{"compound": "orthorhombic Sr₂TiPbO₆", "space_group": "No. 38", "method": "PBE", "calculated minimum direct band gap [eV]": 1.615}
{"compound": "monoclinic MgNiO₂", "space_group": "No. 12", "method": "LDA", "remark": "not the ground state", "magnetic moment [μ_B/atom]": 0.0}
{"compound": "N-phase NaNbO₃", "measured": "volume 11.93 Å³/atom (84 K, diffraction)", "method": "SevenNet-0 (machine-learned potential)", "V/N [Å³/atom]": 13}
{"compound": "InAlPAs", "space_group": "R3m", "method": "PBE", "formation enthalpy [eV per atom]": -0.3}
{"compound": "rock-salt BaTe", "method": "PBEsol0", "calculated band-gap energy [eV]": 2.6}
{"compound": "orthorhombic TaRuNiCo", "space_group": "No. 47", "method": "PET-OMat-S (machine-learned potential)", "remark": "without LO-TO splitting", "maximum zone-center phonon frequency (no LO-TO splitting) [cm⁻¹]": 250}
{"compound": "hexagonal IrCo₇", "space_group": "No. 187", "system": "biaxial ε_∥ = -1.5%, (0001) plane", "method": "PBEsol", "magnetic moment [μ_B/atom]": 1.5}
{"compound": "rutile TiO₂", "space_group": "No. 136", "measured": "formation enthalpy -225 kcal/mol, or -3.252 eV/atom (rutile, 298 K)", "method": "PBEsol", "formation enthalpy [eV per atom]": -3.1}
{"compound": "monoclinic Ga₅AlP₄As₂", "space_group": "No. 8", "method": "GFN1-xTB (tight binding)", "isotropic shear modulus μ (Hill approximation) [GPa]": 35.76, "Hill Young's modulus E_H [GPa]": 90.78, "VRH Poisson's ratio": 0.269, "empirical Vickers hardness estimate [GPa]": 5.400, "longitudinal sound speed in the polycrystalline material [km/s]": 5.342, "transverse acoustic velocity v_T in polycrystalline form [km/s]": 3.002}
{"compound": "hexagonal SbTaAs₂F₂", "space_group": "No. 187", "method": "rev-vdW-DF2", "formation enthalpy [eV per atom]": -0.7}
{"compound": "cubic HfGeSi₄N₈", "space_group": "No. 216", "method": "PET-MAD-S 1.6+D3(BJ) (machine-learned potential)", "frequency of the lowest Γ-point optical mode (negative values denote imaginary frequencies) [cm⁻¹]": 186.9}
{"compound": "1T-HfSe₂", "space_group": "No. 164", "method": "optB88-vdW", "C33 [GPa]": 39.37, "C44 [GPa]": 10.27, "VRH Poisson's ratio": 0.233}
{"compound": "orthorhombic Y₃In₅N₈", "space_group": "No. 35", "system": "+2.4% (001) biaxial strain, out-of-plane dimension fixed", "method": "HSE06@PBE", "calculated band-gap energy [eV]": 1.6}
{"compound": "trigonal Sc₂Ge₂Te₅", "space_group": "No. 164", "system": "ordered P3̄m1 structure with 43% unlike-atom pairs", "method": "rev-vdW-DF2", "V/N [Å³/atom]": 29}
{"compound": "In₂Se₃", "system": "two-dimensional crystal", "method": "SevenNet-l3i5 (machine-learned potential)", "formation enthalpy [eV per atom]": -0.5}
{"compound": "hexagonal TiWN₂", "space_group": "No. 187", "method": "PBEsol", "formation enthalpy [eV per atom]": -1.2}